- Sn2Si4C3Ge3 (space group P3m1): rev-vdW-DF2 average volume per atom 17.5 Å^3/atom
- CdHgMg<sub>2</sub>Se<sub>4</sub> (space group Pmm2), +3% shear strain between [010] and [100]: GGA-PBE mean nearest-neighbour distance 2.623 Å, shortest bond length from Cd to its first coordination sphere 2.679 Å, maximum first-shell Cd–neighbour separation r<sub>max</sub> 2.680 Å
- LiScCoH<sub>5</sub> (space group P4/nmm), -1.5% biaxial strain in the (001) plane: HSE (remark: doubtful: the step to a band edge, which was taken from another method's bands, may not hold here) theoretical E<sub>g</sub>^dir 1.356 eV
- In4As3P (space group P-43m): HSE theoretical E<sub>g</sub>^dir 0.435 eV
- Cd<sub>2</sub>SSe (space group P4/mmm), at 2 GPa: PBE+D3 average volume per atom 21.1 Å^3/atom
- MoNi<sub>3</sub>Ge<sub>2</sub>Si<sub>2</sub> (space group Pm): PET-OMat-S (machine-learned potential) G<sub>H</sub> 44.93 GPa, modulus of elasticity (Hill average) 122.8 GPa
- Al<sub>5</sub>P<sub>4</sub>As (space group Cm): WC (remark: doubtful: it includes the strain energy of another functional's geometry) E<sub>form</sub> -0.57 eV/atom
- PtCo<sub>3</sub>Si<sub>4</sub> (space group R3): MACE-MPA-0 (machine-learned potential) average volume per atom 11.7 Å^3/atom
- Hf<sub>4</sub>Sn<sub>2</sub>SiGeO<sub>16</sub> (space group Pmmm), +1% uniaxial strain along [010], other dimensions held: GGA-PBE electron effective mass 0.34 m₀
- WPBr (space group P-6m2): PBE+D3(BJ) lattice parameter a 3.166 Å, lattice parameter c 12.29 Å, mass per unit volume 9.176 g/cm^3, mean nearest-neighbour distance 2.547 Å
- Sb2V2P3Cl3 (space group Pmm2), at 1.5 GPa: GGA-PBEsol D(E) averaged from about 0.2 eV below to about 0.2 eV above E<sub>F</sub> 0.711 states/eV per atom, spin polarization near the Fermi level 29.42 %, maximum site-projected spin moment 1.575 μ_B
- HfZr<sub>2</sub>TiO<sub>8</sub> (space group I-4), +3% biaxial strain in the (001) plane, other dimensions held: MACE-MPA-0+D3(BJ) (machine-learned potential) strain energy E<sub>s</sub> 33.06 meV atom⁻¹, mean in-plane stress (negative in compression) 14.97 GPa
- Y<sub>2</sub>GeSiO<sub>7</sub> (space group Cm): SevenNet-l3i5 (machine-learned potential) bulk modulus K 129 GPa
- Hf<sub>2</sub>MoSi<sub>6</sub> (space group I4/mmm): r²SCAN E<sub>form</sub> -0.34 eV/atom
- GeSO3 (space group P21/m): GGA-PBEsol (remark: doubtful) average volume per atom 14.7 Å^3/atom
- AlYO<sub>3</sub> (space group P3m1): GGA-PBEsol hole effective mass (harmonic mean over directions) 1.267 m₀, G<sub>H</sub> 34.31 GPa, modulus of elasticity (Hill average) 92.50 GPa, C<sub>11</sub> 267.2 GPa, C<sub>12</sub> 133.9 GPa
- CdZnSSe (space group P3m1), -0.5% biaxial strain in the (0001) plane: GGA-PBE (remark: without LO-TO splitting) top zone-centre optical mode 282 cm^-1
- rock-salt AlAs, +3% biaxial strain in the (001) plane, other dimensions held: GGA-PBE theoretical energy gap 0.00 eV [experimental value: unstrained AlAs (F-43m): band gap 2.16 eV (298 K)]
- TiNbMoSi<sub>6</sub> (space group P2), +2.25% biaxial strain in the (001) plane: MACE-MPA-0 (machine-learned potential) strain energy E<sub>s</sub> 21.10 meV atom⁻¹, mean in-plane stress (negative in compression) 10.12 GPa
- Ba2FeNbO6 (space group P4/mmm): GGA-PBEsol (remark: not the ground state) D(E) averaged from about 0.2 eV below to about 0.2 eV above E<sub>F</sub> 0.242 states/eV per atom, spin polarization near the Fermi level -42.73 %, maximum site-projected spin moment 3.326 μ_B
- Ta<sub>5</sub>Ti<sub>2</sub>Ru<sub>7</sub> (space group P4/mmm), +0.75% biaxial strain in the (001) plane: PET-OMat-S (machine-learned potential) average volume per atom 15.7 Å^3/atom
- pilsenite (Bi<sub>4</sub>Te<sub>3</sub>) (space group R-3m), +3% biaxial strain in the (0001) plane: SevenNet-0+D3(BJ) (machine-learned potential) average volume per atom 34.1 Å^3/atom [experimental value: unstrained Bi4Te3 (R-3m): volume 34.22 Å³/atom (diffraction)]
- Sn9Si3O16 (space group C222): GGA-PBEsol hole effective mass (harmonic mean over directions) 1.537 m₀
- BiSbSeTe<sub>2</sub> (space group C2/m), -1.5% biaxial strain in the (100) plane: HSE theoretical energy gap 0.30 eV
- Ti2CO2 (space group I-4m2), +3% uniaxial strain along [100]: GGA-PBEsol (remark: without LO-TO splitting) top zone-centre optical mode 709 cm^-1
- Ge<sub>5</sub>Si<sub>7</sub> (space group Pmm2): GFN1-xTB (tight binding) lowest optical-branch frequency at the BZ center (negative for an imaginary mode) 58.73 cm^-1
- cubic CaZrO<sub>3</sub>: HSEsol theoretical E<sub>g</sub>^dir 5.267 eV
- Mo2Co (space group Fm-3m): DFT-LDA lattice parameter a 5.633 Å, mass per unit volume 9.320 g/cm^3, mean nearest-neighbour distance 2.439 Å
- ZrPb4Ge5 (space group I-4): DFT-LDA (remark: doubtful: the gap is so narrow that the bands may be inverted) electron effective mass 0.45 m₀
- Cs<sub>2</sub>LiTe<sub>3</sub> (space group Cmcm): GGA-PBEsol theoretical energy gap 0.00 eV
- rutile SnO2 (space group P42/mnm): GGA-PBEsol electron effective mass 0.16 m₀ [experimental value: electron mass 0.3 m_e (density-of-states)]
- Ni<sub>6</sub>TiSi<sub>2</sub> (space group P-6), at 9 GPa: GGA-PBE D(E) averaged from about 0.2 eV below to about 0.2 eV above E<sub>F</sub> 0.348 states/eV per atom